Simulation summary

HSE predicts that monoclinic NaHg$_{2}$TaF$_{8}$ [P2/m] has a calculated smallest valence-to-conduction band separation at the same k-point of 4.88 eV, a calculated band gap in the presence of spin-orbit coupling of 4.82 eV, a mass per unit volume of 4.92 g/cm3 and an E$_{hull}$ (compound itself excluded from the hull) of 11 meV per atom.
HSE predicts that rhombohedral CsBaLuF$_{6}$ [R3] has a calculated smallest valence-to-conduction band separation at the same k-point of 8.48 eV.
HSE predicts that CsScO2 [R-3m] has a calculated smallest valence-to-conduction band separation at the same k-point of 4.08 eV.
HSE gives Hf2TiSiO8 [I-4m2] a calculated smallest valence-to-conduction band separation at the same k-point of 5.55 eV.
HSE gives orthorhombic PbGe$_{2}$S$_{3}$ [Cmc2$_{1}$] a calculated smallest valence-to-conduction band separation at the same k-point of 1.64 eV.
HSE gives trigonal Cs$_{2}$Na$_{4}$WO$_{6}$ [P$\bar{3}$m1] a calculated smallest valence-to-conduction band separation at the same k-point of 4.13 eV.
r²SCAN gives rhombohedral Hg$_{6}$(AsO$_{4}$)(BO$_{3}$) [R3] a calculated smallest valence-to-conduction band separation at the same k-point of 2.19 eV.
HSE06+D3 gives Mg2P2Se6 [R-3] a calculated smallest valence-to-conduction band separation at the same k-point of 3.00 eV, a mass per unit volume of 4.33 g/cm3 and an E$_{hull}$ (compound itself excluded from the hull) of -91 meV per atom.
HSE predicts that tetragonal CrSI [P4$_{2}$/mmc] has a calculated smallest valence-to-conduction band separation at the same k-point of 0.94 eV.
HSE predicts that tetragonal copper zinc tin sulfide [I$\bar{4}$] has a calculated smallest valence-to-conduction band separation at the same k-point of 1.34 eV.
HSE gives HgSi2O4 [Imma] a calculated smallest valence-to-conduction band separation at the same k-point of 3.62 eV.
HSE predicts that orthorhombic ThGeTe$_{4}$ [Cmc2$_{1}$] has a calculated smallest valence-to-conduction band separation at the same k-point of 1.14 eV.
HSE gives rhombohedral Li$_{4}$CdP$_{2}$ [R3m] a calculated smallest valence-to-conduction band separation at the same k-point of 1.84 eV.
HSE predicts that Ba2O(O2) [P4mm] has a calculated smallest valence-to-conduction band separation at the same k-point of 3.60 eV.
HSE06+D3 gives monoclinic NbS$_{2}$Br$_{2}$ [C2/m] a calculated smallest valence-to-conduction band separation at the same k-point of 2.34 eV and a mass per unit volume of 4.58 g/cm3.
HSE gives srilankite ZrTi$_{2}$O$_{6}$ a calculated smallest valence-to-conduction band separation at the same k-point of 4.86 eV.
HSE gives LiSr2CuP2 [Pmmn] a calculated smallest valence-to-conduction band separation at the same k-point of 1.35 eV.
HSE predicts that La(CN2)F [Cmcm] has a calculated smallest valence-to-conduction band separation at the same k-point of 3.98 eV, a mass per unit volume of 4.96 g/cm3 and an E$_{hull}$ (compound itself excluded from the hull) of -5 meV per atom.
HSE gives cubic cobalt antimony sulfide [P2$_{1}$3] a calculated smallest valence-to-conduction band separation at the same k-point of 1.58 eV. Experimentally, CoSbS (Pbca) has a band gap of 0.69 eV (thermal gap from high-temperature resistivity, Arrhenius fit of resistivity).
HSE predicts that Ga3AlO6 [R3] has a calculated smallest valence-to-conduction band separation at the same k-point of 5.45 eV. Measurements on Al0.5Ga1.5O3 (alloy, monoclinic beta, C2/m) find a band gap of 5.15 eV (film, XPS energy loss onset).
HSE predicts that half-Heusler lithium zinc antimonide has a calculated smallest valence-to-conduction band separation at the same k-point of 1.65 eV and a calculated band gap in the presence of spin-orbit coupling of 1.14 eV.
HSE gives tetragonal potassium palladium(II) chloride [P4/mmm] a calculated smallest valence-to-conduction band separation at the same k-point of 3.24 eV, a mass per unit volume of 2.55 g/cm3 and an E$_{hull}$ (compound itself excluded from the hull) of -56 meV per atom. When it is measured, the optical gap is 1.83 eV (single crystal, 8 K, optical absorption) and the density is 2.67 g/cm³ (298 K).
HSE predicts that trigonal LiGeSbTe$_{3}$ [P3m1] has a calculated smallest valence-to-conduction band separation at the same k-point of 1.20 eV.
HSE predicts that tetragonal Mg$_{2}$ZnAs$_{2}$ [P4$_{2}$/nmc] has a calculated smallest valence-to-conduction band separation at the same k-point of 0.99 eV and a mass per unit volume of 3.91 g/cm3.
r²SCAN+D3 predicts that monoclinic bismuth tantalate [P2$_{1}$] has a calculated smallest valence-to-conduction band separation at the same k-point of 3.60 eV. In experiments on BiTaO4 (P-1), the band gap is 2.77 eV (powder, UV-visible diffuse reflectance).
HSE gives defect chalcopyrite cadmium aluminum selenide [I$\bar{4}$] a calculated smallest valence-to-conduction band separation at the same k-point of 3.09 eV. Experimentally, it has a band gap of 3.08 eV (13 K, optical energy gap).
HSE predicts that cubic Ag$_{3}$(SeO$_{4}$)Cl [P$\bar{4}$3m] has a calculated smallest valence-to-conduction band separation at the same k-point of 3.77 eV.
HSE predicts that double perovskite Cs$_{2}$BiAuBr$_{6}$ has a calculated smallest valence-to-conduction band separation at the same k-point of 2.24 eV.
HSE predicts that tetragonal tripotassium vanadate [I$\bar{4}$2m] has a calculated smallest valence-to-conduction band separation at the same k-point of 5.52 eV.
HSE gives orthorhombic zinc germanium nitride [Pna2$_{1}$] a calculated smallest valence-to-conduction band separation at the same k-point of 3.25 eV. As measured, it has a band gap of 3.2 eV (powder, diffuse reflectance at room temperature).
r²SCAN predicts that cubic zinc peroxide [Pa$\bar{3}$] has a calculated smallest valence-to-conduction band separation at the same k-point of 3.02 eV.
GGA-PBEsol predicts that hexagonal K$_{4}$Au$_{6}$S$_{5}$ [P$\bar{6}$2c] has a calculated smallest valence-to-conduction band separation at the same k-point of 1.38 eV.